First-principles data

MgSnN2 in P3m1 by LDA (VWN) => computed electronic band gap 0.00 eV [lab value: MgSnN2 (alloy, Fm-3m): band gap = 2.3 eV]
Be2BiBr in P3m1 by PBE+D3(BJ) => computed electronic band gap 0.00 eV
CaMnO3 in Pm-3m by r2SCAN (remark: doubtful) => computed electronic band gap 1.01 eV [lab value: CaMnO3 (Pnma): optical gap = 1.55 eV (at room temperature, from the onset of optical conductivity)]
Zr2Ni in I4/mcm, -2.4% (001) biaxial strain by LDA => computed electronic band gap 0.00 eV [lab value: unstrained Zr2Ni (I4/mcm): band gap = 0 eV (a metal, no gap)]
ordered CuS0.5Te0.5 in Cm, using the Mn2STe cell parameters by HSE06 => computed electronic band gap 0.00 eV
PtPdNi2Si4 in Pm, -1% biaxial strain in the (001) plane by PBEsol => computed electronic band gap 0.00 eV
HfTa2C3 in C2/m, -3% uniaxial deformation along [010] by PBE => computed electronic band gap 0.00 eV
ordered WS1.75Te0.25 in P3m1 by GFN1-xTB (tight binding) => computed electronic band gap 0.79 eV
perovskite KMgF3 in Pm-3m, +3% biaxial strain in the (001) plane by PBE => computed electronic band gap 6.97 eV
SnSe2, freestanding sheet by r2SCAN => computed electronic band gap 1.07 eV
Nb2O5 in Pbam, +1.5% biaxial strain in the (010) plane by PBE => computed electronic band gap 2.36 eV [lab value: unstrained Nb2O5 (orthorhombic, Pbam): band gap = 3.5 eV]
Zn2In2O5 in P63/mmc by LDA => computed electronic band gap 0.64 eV [lab value: Zn2In2O5 (phase not stated): band gap = 2.9 eV (3.6e+20 carriers per cm³)]
ZnAl2O4 spinel, -1.6% (001) biaxial strain by HSE06@PBE => computed electronic band gap 5.81 eV
ordered Ge0.5Si0.5O2 in P21/c by PBE+D3(BJ) => computed electronic band gap 2.66 eV
Cu3VSeS3 in R3m, +1.5% (0001) biaxial strain by PBE0 => computed electronic band gap 2.78 eV
ReAg2Cl6 in R-3 by r2SCAN+rVV10 (remark: not the ground state) => computed electronic band gap 1.33 eV